ZnCdHg2S4 (I-4) by GGA-PBEsol → hole mass (harmonic mean over directions) 0.138 m_e, shear modulus (Hill average) 20.09 GPa, Young's modulus (Hill average) 54.63 GPa, highest zone-centre vibration of the computed cell 300.9 cm⁻¹, energy of mixing from CdHgS2 and ZnHgS2 in the I-42d structure 2.370 meV/atom, Poisson's ratio (Hill average) 0.359
BeAg2TiSe4 (I-42m, tetragonal) by GGA-PBEsol → volume 22.6 Å³ per atom
In2O3 (indium sesquioxide) (R-3, rhombohedral), sheared by +2.25% between the [11-20] and [1-100] axes by GGA-PBEsol (remark: without LO-TO splitting) → top optical phonon 588 cm⁻¹ [experiment: unstrained In2O3 (cubic bixbyite, Ia-3): highest zone-centre phonon 636.2 cm⁻¹ (single crystal, 10 K, Raman spectroscopy)]
Li2RaSnSe4 (I-42m, tetragonal) by PET-MAD-S 1.6 (machine-learned potential) → shear modulus (Hill average) 14.34 GPa, Young's modulus (Hill average) 38.08 GPa, elastic constant C11 57.10 GPa, elastic constant C12 27.00 GPa, elastic constant C13 28.91 GPa, elastic constant C33 48.61 GPa
thortveitite-type indium pyrosilicate by vdW-DF-cx (remark: without LO-TO splitting) → top optical phonon 1083 cm⁻¹ [experiment: highest zone-centre phonon 1175 cm⁻¹ (infrared spectroscopy)]
ZrWFe2 (P4/mmm, tetragonal) by PET-OMat-S (machine-learned potential) → volume 14.8 Å³ per atom
Ba2TlIO6 (R3, rhombohedral), in the Sr2TlIO6 lattice by GGA-PBEsol (remark: without LO-TO splitting) → top optical phonon 591 cm⁻¹
LiZn2AlO4 (I-42m, tetragonal) by r²SCAN → mean electron mass 0.34 electron masses
WS3 (tungsten trisulphide) (Im-3, cubic) by GGA-PBEsol → lowest optical phonon at the zone centre (negative if imaginary) 100.0 cm⁻¹
K2AgSbO4 (I-4, tetragonal), -1% (001) biaxial strain by r²SCAN → energy relative to the unstrained cell 0.779 meV/atom, mean in-plane stress, positive in tension -0.660 GPa
Tl2NbIO6 (R3m, rhombohedral) by r²SCAN → hole mass (harmonic mean over directions) 0.785 m_e, highest zone-centre vibration of the computed cell 862.6 cm⁻¹
Cu3AlS4 (I-42m, tetragonal), +0.75% uniaxial deformation along [001] by r²SCAN → lattice constant a 5.191 Å, lattice constant c 10.64 Å, density 4.006 g/cm³, mean distance to the nearest neighbour 2.266 Å, shortest distance from Al to its first shell of neighbours 2.267 Å, longest distance from Al to its first shell of neighbours 2.267 Å
WMoVC3 (P-6, hexagonal) by HSE → computed band gap 0.00 eV
NiAs-type vanadium(II) sulfide by GGA-PBEsol → energy of formation -1.06 eV per atom [experiment: formation enthalpy -188 kJ/mol (B8, 298 K)]
NiO (R-3m), -0.75% uniaxial strain along [11-20] by WC+U → largest spin moment on one atom 1.728 μB [experiment: unstrained NiO (rhombohedral, R-3m): ordered moment 2 μB (for Ni, neutron diffraction)]
SnGe (R-3m) by r²SCAN → density of states within about 0.2 eV of the Fermi level 0.142 states/eV per atom
CaScCu2Pb2 (P-3m1, trigonal) by DFT-LDA → density of states within about 0.2 eV of the Fermi level 0.479 states/eV per atom
Rh2AlSi2 (P-3m1, trigonal), in the Ni2AlSi2 lattice by r²SCAN → mean distance to the nearest neighbour 2.276 Å, mean distance from the Rh site to its 8 nearest neighbours 2.394 Å
LaIrAl5 (P4/mmm, tetragonal) by GGA-PBEsol → volume 19.0 Å³ per atom
PbMg2ZnSe4 (Pm, monoclinic) by PET-MAD-S 1.6 (machine-learned potential) → shear modulus (Hill average) 13.99 GPa, Young's modulus (Hill average) 37.50 GPa, Poisson's ratio (Hill average) 0.340, longitudinal speed of sound in a polycrystal 3.449 km/s, transverse speed of sound in a polycrystal 1.698 km/s, elastic Debye temperature 188.7 K
Zr2TaNb5Se12 (P1, triclinic) by SCAN+rVV10 → computed band gap 0.63 eV
LiCuGa2SeS3 (P1, triclinic) by SevenNet-0 (machine-learned potential) → volume 20.4 Å³ per atom
Cs5AgCl4 (I4/mmm, tetragonal) by PET-MAD-S 1.6 (machine-learned potential) → lowest optical phonon at the zone centre (negative if imaginary) 16.76 cm⁻¹
La2MnO4 (I4/mmm) by r²SCAN (remark: not the ground state) → energy of formation -3.13 eV per atom
HfZr4Cu (P4/mmm, tetragonal) by r²SCAN → density of states within about 0.2 eV of the Fermi level 1.119 states/eV per atom
Zr2Pt2S2Te5Se (Cm, monoclinic) by r2SCAN+D3(BJ) → volume 24.9 Å³ per atom
Mg2In2Se3Te2 (P-3m1, trigonal) by rev-vdW-DF2 → mean electron mass 0.27 electron masses
3C-carborundum (F-43m, cubic), sheared by +2.25% between the [110] and [001] axes by r²SCAN → computed band gap 1.59 eV [experiment: unstrained SiC (β (cubic, 3C), F-43m): band gap 2.3 eV]
Ca2DyO3 (P-3m1, trigonal) by PBEsol+SOC → density of states within about 0.2 eV of the Fermi level 0.798 states/eV per atom, largest spin moment on one atom 4.399 μB, largest orbital moment on one atom, in size 2.958 μB
Fe3GaPb2 (P6/mmm) by BEEF-vdW → computed band gap 0.00 eV
Fe2Co (Fd-3m) by optB86b-vdW → net moment 1.78 μB per atom
BeZn3S4 (P-43m, cubic) by GGA-PBEsol → volume 17.8 Å³ per atom